First-principles data

1. V3CrMo (Cmcm): r²SCAN-L DOS near E$_F$ (about ±0.4 eV) 1.202 states/eV per atom, alloy formation enthalpy from the I4/mmm parent compounds V$_3$Cr$_2$ and V$_3$Mo$_2$ 24.74 meV atom⁻¹
2. CuSnTe$_2$ (R$\bar{3}$m): PBEsol electrical resistivity at 300 K 23.2 micro-ohm cm
3. Li$_2$Ga (Cmcm): r2SCAN lattice parameter along the a axis 4.517 angstrom, b 9.381 angstrom, c lattice constant 4.319 angstrom, D$_{calc}$ 3.034 g cm⁻³, mean nearest-neighbour distance 2.635 angstrom, distance from gallium to the closest atom in its first coordination shell 2.587 angstrom; vs expt.: a = 4.562, b = 9.542, c = 4.364 Å (X-ray diffraction, on the paper's own axes)
4. Cs$_2$CrF$_5$ (P4/mmm): PBEsol arithmetic mean of the Voigt and Reuss shear moduli 14.94 GPa, Hill-averaged Young's modulus 37.68 GPa, ω$_{max}$(Γ) of the simulation cell 560.5 cm-1, maximum site-projected spin moment 2.467 Bohr magnetons, Poisson's ratio (Voigt–Reuss–Hill average) 0.261, polycrystalline longitudinal elastic wave velocity v$_l$ 3.365 km s⁻¹
5. InSb$_3$SSe$_5$ (Cm): optB88-vdW calculated electronic band gap 0.51 eV
6. AuGeAs (R3m): OFR2 formation enthalpy 0.01 eV atom⁻¹
7. half-Heusler TiPtGe (F-43m): r2SCAN polycrystalline longitudinal elastic wave velocity v$_l$ 5.093 km s⁻¹, transverse elastic wave velocity in the polycrystal 2.603 km s⁻¹, Θ$_D$ (elastic) 334.1 K
8. Ta$_4$NiCo (I422): PBEsol lowest q = 0 optical phonon frequency ν$_{opt}$ (minus sign if imaginary) 72.33 cm-1
9. Cs2MoO2S2 (C2/c), -3.6% biaxial strain in the (001) plane, other dimensions held: PBEsol static relative permittivity 6.1
10. 1T-VTe2 (P-3m1), +6.75% shear strain between [1-100] and [11-20]: HSE06+D3(BJ) (remark: without LO-TO splitting) top zone-centre optical mode 292 cm-1
11. NaMgRhH$_6$ (F$\bar{4}$3m): r2SCAN static relative permittivity 15.3
12. Zr$_2$CoRh (P4/mmm): AM05 formation enthalpy -0.51 eV atom⁻¹
13. Y5ScSe3S3 (Cm): PET-OMat-S (machine-learned potential) incompressibility 82 GPa
14. Ag$_8$In (I4/mmm): PET-OMat-S (machine-learned potential) formation enthalpy -0.04 eV atom⁻¹
15. ordered Ga$_{0.75}$Al$_{0.25}$Sb$_{0.25}$As$_{0.75}$ (Pmm2): GW (G0W0@HSE06) calculated direct gap E$_g$,dir 1.421 eV
16. GaAl$_2$As$_3$ (P3m1), (10$\bar{1}$0) biaxial strain, ε = -1%: WC calculated electronic band gap 1.09 eV
17. HgZnSe2 (P-4m2), at 6 GPa: HSE06 calculated electronic band gap 1.13 eV
18. Ti$_2$SiMoC$_4$ (P3m1): PBEsol incompressibility 197 GPa
19. Y$_6$C$_2$NO$_3$ (C2/m), at 2 GPa: SevenNet-0 (machine-learned potential) volume 14.9 Å³ per atom
20. AgInSSe (I2$_1$2$_1$2$_1$): CAM-B3LYP calculated electronic band gap 3.69 eV
21. stannite-type AZTS, (110) biaxial strain, ε = +1%: vdW-DF3-opt1 (remark: doubtful: the gap is so narrow that the bands may be crossed or inverted) calculated electronic band gap 0.06 eV
22. KRbAuBr$_3$I (Pm): r2SCAN DOS near E$_F$ (about ±0.2 eV) 0.402 states/eV per atom
23. MgLa2SnO6 (R-3), +2.4% uniaxial strain along [0001]: r2SCAN lowest q = 0 optical phonon frequency ν$_{opt}$ (minus sign if imaginary) -54.19 cm-1, average high-frequency dielectric constant 4.265, long-wavelength index of refraction (isotropic average) 2.065, birefringence (n$_e$ − n$_o$) -0.069
24. zincblende aluminum monophosphide (F$\bar{4}$3m), (111) biaxial strain, ε = -1.5%: GFN1-xTB (tight binding) volume 21.0 Å³ per atom